DFT results

formula & space group & case & experiment & theory & remark & result \\
\hline
tetragonal BaSr3Sb2O & I4mm & - & - & r2SCAN+rVV10 & - & calculated density 4.96 g/cm^3; formation energy with respect to competing phases -1 meV/atom; cohesive energy 4.22 eV atom⁻¹ \\
trigonal BiMn2O6 (bismuth manganese oxide) & P-31m & - & - & HSE06 & - & cell volume per atom 11.0 Å^3/atom \\
orthorhombic MgFeTi4O10 (magnesium iron titanium oxide) & Amm2 & - & Mg0.5Fe0.5Ti2O5 (alloy, pseudobrookite, Cmcm): density 3.904 g/cm³ (X-ray) & r2SCAN+U & - & calculated density 3.89 g/cm^3; formation energy with respect to competing phases 1 meV/atom \\
tetragonal CoNi8 intermetallic & I4/mmm & (301) slab & - & RPBE & - & adsorption energy of atomic nitrogen at the GGA-RPBE level 0.07 eV \\
monoclinic ScMoO2 (scandium molybdenum oxide) & C2/c & (111) slab & - & r2SCAN+U+rVV10 & - & E_vac − E_VBM 4.21 eV \\
orthorhombic BaAg2SnS4 (barium silver tin sulfide) & I222 & - & - & r2SCAN+rVV10 & - & computed smallest direct band-gap energy E_g,dir 1.21 eV \\
monoclinic Bi3InTe6 (bismuth indium telluride) & Cm & - & - & HSE06 & - & computed smallest direct band-gap energy E_g,dir 1.12 eV; computed band-gap energy (incl. SOC) 0.21 eV \\
Tb(SeO3)Cl & Pnma & - & - & r2SCAN+rVV10 & - & bulk modulus 49 GPa \\
cubic RbPrB12 (rubidium praseodymium boride) & Fm-3m & H at an interstitial site (H_i) & - & r2SCAN & in a cell of 14 atoms & binding energy E_b of one inserted H atom -1.09 eV; relaxation volume of one H interstitial 2.0 Å^3 \\
cubic Mn2CoAl intermetallic & F-43m & - & - & r2SCAN & - & shear modulus 93 GPa; tensile modulus 215 GPa \\
Sr9Ni7O21 & R-3c & - & - & r2SCAN+U (on a learned potential's structures, which DFT didn't relax again where its forces were small, with any size correction from that potential's own relaxations) & here with no correction for the supercell's size & E_m (Cu_i, lowest-barrier path) 0.905 eV \\
hexagonal Zr2ZnN (zirconium zinc nitride) & P63/mmc & - & - & r2SCAN & with most of the surface rearranged & Wulff-averaged surface energy 1.61 J m-2; area fraction of the dominant facet family in the Wulff shape 33 %; particle flatness (Wulff model) 1; elongation of the equilibrium morphology 1.25; Wulff crystal sphericity 0.94; E_form (5 nm NP) -0.855 eV atom⁻¹ \\
zinc-blende MgTe & - & (110) slab & - & HSE06, as a correction to r2SCAN+rVV10 & - & ionisation energy calculated with HSE06 6.35 eV; depth of the HSE06 conduction band minimum below the vacuum level 3.02 eV \\
cubic LiMg26Se27 (lithium magnesium selenide) & Fm-3m & - & - & B3LYP & - & magnetic moment per atom 0.00 μB per atom \\
1T-HfSe2 & - & - & density 7.46 g/cm³ & r2SCAN+D4 & - & calculated density 7.24 g/cm^3; formation energy with respect to competing phases -222 meV/atom \\
rhombohedral CeTh3O8 (cerium thorium oxide) & R-3m & (0001) slab & - & r2SCAN & - & specific surface energy 0.93 J m-2 \\
monoclinic MnVO4 (manganese vanadium oxide) & C2/c & - & - & r2SCAN & - & cell volume per atom 12.1 Å^3/atom \\
orthorhombic Ba2ZnO3 (barium zinc oxide) & Pnma & - & - & HSE06 & - & computed smallest direct band-gap energy E_g,dir 4.02 eV \\
cubic MgIn3 intermetallic & Pm-3m & - & - & r2SCAN+rVV10 & - & bulk modulus 48 GPa \\
diamond-cubic Ge & Fd-3m & - & volume 22.63 Å³/atom (diffraction) & r2SCAN & - & cell volume per atom 22.8 Å^3/atom \\
monoclinic Ba2Y2O5 (barium yttrium oxide) & C2/m & C at an interstitial site (C_i) & - & the study of a defect in DD-RSH-CAM (with r2SCAN's lattice and size correction) & - & donor level below the CBM (DD-RSH-CAM) 1.34 eV; depth of the deepest CTL from the closest band edge (DD-RSH-CAM functional) 2.40 eV \\
Ca2TiWO6 & P21/c & neutral O vacancy & - & r2SCAN+U & - & vacancy-induced change in total magnetic moment 0.00 μ_B \\
triclinic AgSc7B24O48 & P1 & - & - & r2SCAN & - & cell volume per atom 11.4 Å^3/atom \\
triclinic Pb8Ge7VF48 & P-1 & - & - & r2SCAN & - & cell volume per atom 14.2 Å^3/atom \\